DFT results

Within HSE06@PBE, Li5BiO (space group F-43m) is found to have a calculated direct gap Eg,dir of 0.724 eV.

FeNiP2S6 (space group C2, monoclinic) was studied in GGA-PBEsol, where its net magnetization equals 0.20 Bohr magnetons per atom.

Within CHGNet 0.3.0 (machine-learned potential), Ga2AsSb (space group R3m, rhombohedral) (+4.5% [0001] uniaxial strain, lateral dimensions fixed) is found to have a strain energy per atom of 8.416 meV atom⁻¹ and a longitudinal stress in uniaxial tension (+) or compression (−) of 2.256 GPa.

Within PBE+D3(BJ), ScTaCl8 (scandium tantalum chloride) (space group P2, monoclinic) is found to have a Hill shear modulus of 6.06 GPa and an E_Hill of 15.49 GPa.

Sr2GaVO6 (space group Fm-3m) was studied in GGA-PBEsol (remark: doubtful), where its mh* (harmonic average over directions) equals 1.103 m_e.

Cd4HgS5 (cadmium mercury sulfide) (space group P3m1, trigonal) was studied in PBEsol+D3(BJ) (remark: doubtful: it includes the strain energy of another functional's geometry), where its ΔEf equals -0.59 eV/atom.

Within r²SCAN, intermetallic Th3Al2 (space group P4/mbm, tetragonal) ((001) in-plane biaxial strain of +3%) (remark: without LO-TO splitting) is found to have a highest optical phonon frequency at Γ of 284 cm-1.

Co6TiSiGe5 (space group P6mm, hexagonal) (uniaxially strained by -0.75% along [0001]) was studied in LDA, where its net magnetization equals 0.00 Bohr magnetons per atom.

RuCoGeSi (space group P4mm, tetragonal) was studied in SevenNet-0 (machine-learned potential), where its C44 equals 10.07 GPa, its Poisson's ratio (Hill) equals 0.450, its aggregate compressional wave velocity VP equals 5.047 km/s, its transverse sound velocity vt of the polycrystalline aggregate equals 1.526 km/s and its Debye temperature (elastic) equals 223.6 K.

Within PBE0@PBE, InAlPAs (space group Pmm2, orthorhombic) (biaxially strained by +3% in the (001) plane, cell otherwise fixed) is found to have a calculated bandgap of 1.88 eV.

Within HSEsol, a 2D slab of InGaSSe is found to have an electron affinity χ of 4.15 eV.

Within PW91, TiWO5 (titanium tungsten oxide) (space group Amm2, orthorhombic) ((001) in-plane biaxial strain of -3.6%) is found to have a DOS within ~0.2 eV of EF of 0.085 states/eV per atom.

AlB2-type TiB2 (space group P6/mmm) was studied in GGA-PBE, where its DOS within ~0.2 eV of EF equals 0.130 states/eV per atom.

Within PET-OMat-S (machine-learned potential), InAlN2 (indium aluminum nitride) (space group P-6m2, hexagonal) (remark: without LO-TO splitting) is found to have a highest optical phonon frequency at Γ of 653 cm-1.

HfWO5 (hafnium tungsten oxide) (space group Pmn21, orthorhombic) (uniaxially strained by -3.6% along [100]) was studied in GGA-PBE, where its strain energy per atom equals 14.54 meV atom⁻¹ and its longitudinal stress in uniaxial tension (+) or compression (−) equals -8.625 GPa.

chalcopyrite CGSe ((001) in-plane biaxial strain of -1.6%) was studied in SevenNet-0 (machine-learned potential), where its cell volume per atom equals 22.4 Å^3/atom. Experimentally, unstrained CuGaSe2 (I-42d) has a volume of 21.76 Å³/atom (293 K, diffraction).

Ag4VO4 (space group I-4) was studied in r²SCAN (remark: doubtful), where its DOS within ~0.2 eV of EF equals 0.155 states/eV per atom.

MnPtTe2 (manganese platinum telluride) (space group P-3m1, trigonal) (uniaxially strained by +1.5% along [11-20]) was studied in MACE-MPA-0 (machine-learned potential), where its strain energy per atom equals -0.179 meV atom⁻¹ and its longitudinal stress in uniaxial tension (+) or compression (−) equals 0.042 GPa.

L10 NiFe (space group P4/mmm, tetragonal) (P = 10 GPa) was studied in GGA-PBEsol, where its net magnetization equals 1.61 Bohr magnetons per atom. As measured, Fe0.5Ni0.5 (alloy, Fm-3m) at ambient pressure has a saturation moment per atom of 1.69 μB (experimental value quoted from Swartzendruber et al.).

Cu2CdSnO4 (copper cadmium tin oxide) (space group C2/m, monoclinic) ((001) in-plane biaxial strain of -1%) was studied in GGA-PBEsol, where its cell volume per atom equals 13.8 Å^3/atom.

Within WC, ScTaO4 (space group P-4m2) is found to have a calculated direct gap Eg,dir of 3.014 eV.

A 2D slab of ZrSn2S6 (zirconium tin sulfide) (with the lattice vectors of ZrSn2Se6) was studied in LDA, where its calculated bandgap equals 0.89 eV.

HfZrTi2Si8 (hafnium zirconium titanium silicide) (space group Amm2, orthorhombic) was studied in GGA-PBE, where its DOS within ~0.4 eV of EF equals 0.273 states/eV per atom.

LuYO3 (lutetium yttrium oxide) (space group P3m1, trigonal) was studied in GGA-PBE, where its Debye temperature (elastic) equals 328.0 K.

Within r²SCAN, Sr2BiTaO6 (strontium bismuth tantalum oxide) (space group Pmm2, orthorhombic) (remark: doubtful) is found to have an average electron effective mass of 2.22 m_e.

In2Ga2AlP5 (indium gallium aluminum phosphide) (space group C2, monoclinic) (C2 ordering) was studied in MS2, where its mh* (harmonic average over directions) equals 0.259 m_e.

wurtzite CdTe (space group P63mc) was studied in GGA-PBE, where its cell volume per atom equals 36.3 Å^3/atom. In experiments on CdTe (F-43m), the volume is 34.01 Å³/atom (diffraction).

Within HSEsol, antiperovskite Ca3SnO is found to have a calculated bandgap of 0.40 eV.

Within MACE-MPA-0 (machine-learned potential), titanium(III) nitride (space group Fm-3m, cubic) (with the lattice vectors of VN) is found to have an aggregate compressional wave velocity VP of 11.84 km/s, a transverse sound velocity vt of the polycrystalline aggregate of 6.530 km/s and a Debye temperature (elastic) of 1065 K. Experimentally, unstrained TiN (Fm-3m) has a longitudinal speed of sound of 9.4 km/s (Brillouin scattering), a transverse speed of sound of 5.72 km/s (Brillouin scattering) and a Debye temperature of 650 K.

bismuth oxyselenide (space group I4/mmm, tetragonal) was studied in HSE06, where its calculated direct gap Eg,dir equals 2.005 eV.

CsCl-type LaHg (space group Pm-3m) was studied in AM05, where its cell volume per atom equals 28.1 Å^3/atom. In the lab, it shows a volume of 28.25 Å³/atom (diffraction).

Within PET-OMat-S (machine-learned potential), a 2D slab of VSnS4 (vanadium tin sulfide) (under an in-plane biaxial strain of -0.75%) is found to have a strain energy per atom of 1.099 meV atom⁻¹ and an average in-plane stress (tensile positive) of -0.657 N/m.